Calculated properties

Calculations on chalcopyrite CdSiP2 (ε = -2.4% along [110], all other strain components zero) with r2SCAN0+SOC yield a computed band gap of 2.78 eV. Experimentally, unstrained CdSiP2 (chalcopyrite, I-42d) has a band gap of 2.34 eV (single crystal, 300 K, optical absorption edge). With DFT (PBEsol), we obtain for VCuCd2 (P4/mmm) (on the lattice of VCuGa2) a transverse speed of sound in a polycrystal of 2.681 km/s and an elastic Debye temperature of 381.2 K. Calculations on monoclinic SrAl2O4 ((010)-plane biaxial strain: -0.5%) with r2SCAN meta-GGA yield a computed smallest direct gap of 5.027 eV. As measured, unstrained SrAl2O4 (P21) has a band gap of 6.5 eV. With PET-OMat-S (machine-learned potential), we obtain for hexagonal CoPtNi6 (P-6m2) an elastic constant C44 of 57.74 GPa, a Poisson's ratio (Hill average) of 0.329, a longitudinal speed of sound in a polycrystal of 5.309 km/s, a transverse speed of sound in a polycrystal of 2.680 km/s and an elastic Debye temperature of 396.0 K. With DFT (PBEsol), we obtain for BaAgZn2 (R-3m) a density of states within about 0.2 eV of the Fermi level of 0.671 states/eV per atom and a mean Fermi velocity of 5.163 10⁵ m/s. Calculations on rhombohedral ordered Ba0.5Sr0.5TlI3 (R3) (ε = +4.5% along [0001], all other strain components zero) with HSE06 hybrid DFT yield a computed smallest direct gap of 4.337 eV and a median energy of the optical transitions of 6.659 eV. With DFT (PBEsol), we obtain for L12 TiAl3 (-1% [110] uniaxial strain) a density of states within about 0.2 eV of the Fermi level of 0.589 states/eV per atom, a mean Fermi velocity of 5.183 10⁵ m/s, an energy relative to the unstrained cell of 1.014 meV/atom and a uniaxial stress, positive in tension of -2.048 GPa. With r2SCAN meta-GGA, we obtain for orthorhombic MgLaScO4 (Aem2) (in the MgLaLuO4 lattice) a computed band gap of 3.79 eV. Calculations on orthorhombic TiZrCr (Imma) with MACE-MPA-0 (machine-learned potential) yield a bulk modulus of 124 GPa. With DFT (PBEsol), we obtain for K2NiBr4 (I4/mmm) (remark: doubtful) a volume of 28.5 Å³/atom. Calculations on monoclinic CdSnAs2 (Cm) (in the HgSnAs2 lattice) with HSE06 hybrid DFT yield a computed band gap of 0.00 eV. Measurements on unstrained CdSnAs2 (chalcopyrite, I-42d) find a band gap of 0.26 eV (298 K). With DFT-LDA, we obtain for monoclinic Lu4AlSiNO8 (P21/c) a computed smallest direct gap of 3.695 eV. Calculations on tetragonal Cr5B3 (I4/mcm) ((001)-plane biaxial strain: +0.75%) with HISS yield a density of states within about 0.4 eV of the Fermi level of 0.435 states/eV per atom, an energy relative to the unstrained cell of 2.105 meV/atom and a mean in-plane stress, positive in tension of 5.200 GPa. Calculations on B20 PtAl with DFT (PBEsol) yield an energy of formation of -1.05 eV/atom. In the lab, it shows a formation enthalpy of -47.95 kcal/mol, or -1.04 eV/atom (298 K). Calculations on orthorhombic Ag2CuAsS4 (Aem2) with mTASK yield a density of states within about 0.4 eV of the Fermi level of 0.497 states/eV per atom. With HSEsol, we obtain for cubic C4H12Br4FeAs (F-43m) a computed band gap of 3.22 eV.